| Compound | Space group | Case | Method | Remark | Result | experimental value |
|---|---|---|---|---|---|---|
| LaYSn₂ | P4/mmm | constrained to the LaYAl₂ lattice | DFT (LDA) | - | calculated energy gap 0.00 eV | - |
| InAl₄P₃As₂ | Imm2 | - | r2SCAN+D4 | - | calculated energy gap 1.83 eV | - |
| B20 RuGe | - | ε_[001] = -3%, uniaxial | WC | without LO-TO splitting | top zone-centre optical mode 307 cm^-1 | - |
| Ag₂ZnCl₄ | I4̄2m | - | DFT-r2SCAN | - | E_f -0.93 eV/atom | - |
| ZnPbBiSb | Cc | - | PET-MAD-S 1.6 (machine-learned potential) | - | bulk modulus B 40 GPa | - |
| MgCd₄S₂Se₃ | R3m | - | DFT-PBEsol | without LO-TO splitting | top zone-centre optical mode 312 cm^-1 | - |
| rock salt BaO | Fm3̄m | (001) biaxial strain, ε = -1.2% | HSE06+BSE | - | refractive index at 589 nm including excitonic effects 2.165 | unstrained BaO (Fm-3m): refractive index 1.98 (at 589 nm, made by fusion) |
| La2Pt3Si | Pmm2 | - | DFT-r2SCAN | - | bulk modulus B 110 GPa | - |
| Ba2CaPbTe4 | P2/m | - | DFT (LDA) | - | average volume per atom 35.8 Å3/atom | - |
| SiC | Cmmm | - | rev-vdW-DF2 | - | average volume per atom 14.6 Å3/atom | SiC (24-layer polytype, R3m): volume 10.37 Å³/atom (diffraction) |
| Zr₃N₄ | R3̄m | (0001) biaxial strain, ε = -1.6% | DFT-r2SCAN | - | minimum optical phonon frequency ω_min at the Γ point (imaginary modes negative) 87.38 cm^-1; orientation-averaged phonon thermal conductivity at 300 K 10.64 W/mK; basal-plane (⊥ c) lattice thermal conductivity at T = 300 K 12.09 W/mK; lattice thermal conductivity κL along c at 300 K 7.720 W/mK; mean phonon thermal conductivity κph at 300 K, excluding phonon-isotope scattering 10.80 W/mK | - |
| NaSrGaF6 | P312 | - | PET-MAD-S 1.6 (machine-learned potential) | - | minimum optical phonon frequency ω_min at the Γ point (imaginary modes negative) 44.16 cm^-1 | - |
| WRu₃In₂ | P4/mmm | - | DFT-r2SCAN | - | E_f -0.02 eV/atom | - |
| MgZnO2 | Pmmn | - | DFT-HSE06 | - | calculated energy gap 4.20 eV | Mg0.5Zn0.5O (alloy): band gap 4.5 eV (film, metastable solid solution) |
| Cs2ZnSn | Cmcm | - | DFT-HSE06 | - | calculated energy gap 0.99 eV | - |
| MgVPO₂F₈ | Cm | - | PET-OMat-S+D3(BJ) (machine-learned potential) | - | minimum optical phonon frequency ω_min at the Γ point (imaginary modes negative) 40.06 cm^-1 | - |
| Sn₂SiGe₂ | R3m | - | r2SCAN+SOC | - | near-Fermi-level density of states (DOS, window half-width ≈ 0.4 eV) 0.044 states/eV per atom; Sn₂Si₃–Sn₂Ge₃ mixing energy (R3m endmembers as reference) 1.452 meV per atom | - |
| Lu₂PtO₂ | I4/mmm | constrained to the La₂PtO₂ lattice | DFT-PBEsol | - | near-Fermi-level density of states (DOS, window half-width ≈ 0.2 eV) 0.083 states/eV per atom | - |
| Mg₂RhAl₃ | P6₃/mmc | - | DFT (LDA) | - | near-Fermi-level density of states (DOS, window half-width ≈ 0.4 eV) 0.378 states/eV per atom | - |
| Ge₆S₂Se₃Te | P2/m | - | MACE-MPA-0 (machine-learned potential) | - | E_f -0.18 eV/atom | - |
| In₃GaS₄Te₂ | P1 | - | DFT-r2SCAN | - | static dielectric constant 11.3 | - |
| NaLiGeF6 | P312 | - | DFT-PBEsol | - | E_f -2.74 eV/atom | - |
| Ti₃PtCo₂ | P4/mmm | - | DFT (LDA) | doubtful: it includes the strain energy of another functional's geometry | E_f -0.58 eV/atom | - |
| HfRuCoAl | F4̄3m | - | LAK | - | average volume per atom 14.7 Å3/atom | - |